First-principles data

AM05 predicts that AuHgPb8 [C222] (remark: doubtful) has a D(EF) of 0.368 states/eV per atom.
revPBE predicts that ordered Ta0.5Nb0.5N [P-6m2] (at 6 GPa) has a D(EF) of 0.179 states/eV per atom and an average vF of 4.750 10⁵ m/s.
r²SCAN predicts that TaGe [F-43m] has a D(EF) of 0.681 states/eV per atom and an average vF of 4.407 10⁵ m/s.
DFT-LDA predicts that TiS2 [Fm-3m] (at 4 GPa) has a D(EF) of 1.171 states/eV per atom and an average vF of 2.425 10⁵ m/s.
vdW-DF2 predicts that ordered Ge0.375Sn0.375Si0.25 [Cm] has a D(EF) of 0.076 states/eV per atom.
GGA-PBE predicts that Mg6BSi2 [P-62m] has a D(EF) of 0.206 states/eV per atom, a shear modulus (VRH average) of 41.65 GPa, a polycrystalline Young's modulus (Hill) of 102.2 GPa, a second-order elastic constant C11 of 130.4 GPa, a second-order elastic constant C12 of 28.62 GPa and a second-order elastic constant C13 of 37.58 GPa.
r²SCAN gives MoN [P63/mmc] a D(EF) of 0.338 states/eV per atom.
r²SCAN predicts that Sr2Mn2ZnSn3 [I4mm] (on the lattice of Sr2Mn2ZnBi3) has a D(EF) of 0.551 states/eV per atom, a spin polarization P close to the Fermi level of -2.48 % and a largest local magnetic moment (spin contribution) of 3.721 μ_B.
GGA-PBE predicts that L12 MnNi3 (+0.5% biaxial strain in the (111) plane) has a D(EF) of 0.920 states/eV per atom, an average vF of 2.600 10⁵ m/s, a spin polarization P close to the Fermi level of 3.43 % and a largest local magnetic moment (spin contribution) of 3.036 μ_B. When unstrained MnNi3 (Pm-3m) is measured, the ordered moment is 3.5 μB (for Mn, neutron diffraction).
GGA-PBEsol gives ordered NiGe0.5Si0.5 [Pmc21] (-3.6% uniaxial strain along [100]) a D(EF) of 0.312 states/eV per atom, a strain energy of 3.322 meV per atom and a uniaxial stress (+ tensile, − compressive) of -2.072 GPa.
WC gives ZrCo2 [Fd-3m] (on the lattice of TiCo2) a D(EF) of 1.069 states/eV per atom.
r2SCAN+rVV10 gives SrHfBi2Sb4 [P4/mmm] (at 1 GPa) (remark: doubtful: the k-mesh, or the interpolation on it, may be too coarse) a D(EF) of 0.691 states/eV per atom.
LAK gives La2FeAlO6 [P4/mmm] a D(EF) of 0.057 states/eV per atom, a spin polarization P close to the Fermi level of -17.49 % and a largest local magnetic moment (spin contribution) of 3.988 μ_B.
optB88-vdW gives CoSBr [Pmmn] (on the lattice of RhSBr) a D(EF) of 0.230 states/eV per atom.
GGA-PBE predicts that Ba2SnMnO6 [P4/mmm] (remark: not the ground state) has a D(EF) of 0.148 states/eV per atom, a spin polarization P close to the Fermi level of 99.99 % and a largest local magnetic moment (spin contribution) of 2.480 μ_B.
r²SCAN predicts that La2RuAlO6 [P4/mmm] has a D(EF) of 0.156 states/eV per atom, a spin polarization P close to the Fermi level of -99.10 % and a largest local magnetic moment (spin contribution) of 0.578 μ_B.
PBE+D3(BJ) gives NbWS3Se [P3m1] a D(EF) of 0.450 states/eV per atom.
DFT-LDA predicts that Ta2MoCd [Fm-3m] has a D(EF) of 0.279 states/eV per atom and an average vF of 2.425 10⁵ m/s.
GGA-PBE predicts that BaSrNb2O6 [P4/mmm] (-0.75% biaxial strain in the (001) plane) has a D(EF) of 0.253 states/eV per atom.
GGA-PBE gives LiAuSb [F-43m] (+1.5% uniaxial strain along [110]) a D(EF) of 0.437 states/eV per atom, an average vF of 7.767 10⁵ m/s, a strain energy of 0.352 meV per atom and a uniaxial stress (+ tensile, − compressive) of 0.375 GPa.
DFT-LDA gives VB [Fm-3m] a D(EF) of 0.266 states/eV per atom, an average vF of 4.351 10⁵ m/s, a shear modulus (VRH average) of 158.6 GPa, a polycrystalline Young's modulus (Hill) of 395.5 GPa, a second-order elastic constant C11 of 619.0 GPa and a second-order elastic constant C12 of 81.41 GPa.
GGA-PBE gives Cu5As [R32] a D(EF) of 0.329 states/eV per atom.
GGA-PBEsol predicts that Sn5Ga3 [R-3m] has a D(EF) of 0.431 states/eV per atom.
GGA-PBE predicts that MoSe3 [Pm-3m] has a D(EF) of 0.850 states/eV per atom and an average vF of 5.429 10⁵ m/s.
GGA-PBEsol gives PbVCO [P3m1] (+0.75% shear strain between [1-100] and [0001]) a D(EF) of 0.199 states/eV per atom, an average vF of 5.228 10⁵ m/s, a strain energy of 0.022 meV per atom and a shear stress σs of 0.050 GPa.
GGA-PBE gives Ti2CN [P4/mmm] (+1% uniaxial strain along [100]) a D(EF) of 0.323 states/eV per atom, an average vF of 5.908 10⁵ m/s, a strain energy of 1.449 meV per atom and a uniaxial stress (+ tensile, − compressive) of 4.541 GPa.
GGA-PBE predicts that Bi2TaS3 [P-3m1] (at 1 GPa) (remark: doubtful) has a D(EF) of 0.627 states/eV per atom.
r²SCAN gives InBP2 [R3m] (at 6 GPa) a D(EF) of 0.177 states/eV per atom and an average vF of 4.859 10⁵ m/s.
GGA-PBEsol predicts that Pb2AsVO6 [P4/mmm] has a D(EF) of 0.244 states/eV per atom, a spin polarization P close to the Fermi level of 63.19 % and a largest local magnetic moment (spin contribution) of 0.837 μ_B.
optB88-vdW gives TiNbO4 [Cmmm] a D(EF) of 0.644 states/eV per atom.
SCAN predicts that Zr4Al2CO [P-3m1] has a D(EF) of 0.430 states/eV per atom.
GGA-PBE predicts that fcc Fe (remark: not the ground state) has a D(EF) of 1.402 states/eV per atom, an average vF of 3.889 10⁵ m/s, a spin polarization P close to the Fermi level of 12.92 %, a shear modulus (VRH average) of 146.8 GPa, a polycrystalline Young's modulus (Hill) of 358.1 GPa and a second-order elastic constant C11 of 343.6 GPa. Measurements on it find a Young's modulus of 120 GPa (austenite (fcc), 1185 K, dynamic technique) and a C11 of 154 GPa (fcc, 1428 K). Measurements on Fe (α, bcc, Im-3m) find a shear modulus of 84 GPa.